Simulation summary

When Ba₂PdAuP₂ (P6̄m2, hexagonal) (at 6 GPa) is calculated with DFT-PBEsol, the (V − V0)/V0 is -7.032 %.
We ran hybrid DFT (HSE06) on Ti6CuSn2 (P-62m) and found that its calculated bandgap is 0.00 eV.
When V₂MoCr (Immm, orthorhombic) is calculated with DFT (LDA), the N(E) within ~0.4 eV of EF is 0.953 states/eV per atom.
When Na₂HfF₆ (P3̄1m, trigonal) is calculated with DFT-PBEsol, the V/N is 14.0 Å³/atom.
We ran DFT-PBEsol on ScTi₂B₆ (P6/mmm, hexagonal) and found that its ρ(300 K) is 6.2 μΩ cm.
We ran MS1 on CuAuZnGeTe4 (I-4) and found that its N(E) within ~0.2 eV of EF is 0.084 states/eV per atom.
When LaNiGa₃ (I4mm, tetragonal) is calculated with hybrid DFT (HSE06), the lowest optical phonon frequency at Γ (imaginary shown as negative) is 85.94 cm-1.
When Hf₄ZrTiN₄ (P2/m, monoclinic) is calculated with hybrid DFT (HSE06), the V/N is 13.5 Å³/atom.
In experiments on BaO2 (I4/mmm), the volume is 16.33 Å³/atom (diffraction). When BaO₂ (C2/m, monoclinic) is calculated with BEEF-vdW, the V/N is 17.3 Å³/atom.
When ZrCuAg (I4mm, tetragonal) is calculated with hybrid DFT (HSE06), the calculated bandgap is 0.00 eV.
We ran DFT (r2SCAN) on Ge₄S₂SeTe (Cm, monoclinic) (at 1 GPa) and found that its V/N is 23.0 Å³/atom.
When Sr₃Ca₃GeS₈ (R3̄m, rhombohedral) is calculated with DFT (r2SCAN) (remark: doubtful), the mean high-frequency relative permittivity is 4.694 and the long-wavelength index of refraction (isotropic average) is 2.167.
When NaSnAs (P6₃mc, hexagonal) is calculated with rev-vdW-DF2 (remark: without LO-TO splitting), the top zone-centre optical mode is 216 cm-1.
We ran r²SCAN+D3(BJ)-ATM on Li2Ca4PNSe2 (I4/mmm) and found that its εs is 37.7.
We ran PET-OMat-S (machine-learned potential) on NbWRu₆Si₄ (I4/mmm, tetragonal) (at 2 GPa) and found that its lowest optical phonon frequency at Γ (imaginary shown as negative) is 61.76 cm-1.
When GaAl4N5 (Immm) (at 3 GPa) is calculated with hybrid DFT (HSE06), the calculated bandgap is 4.64 eV.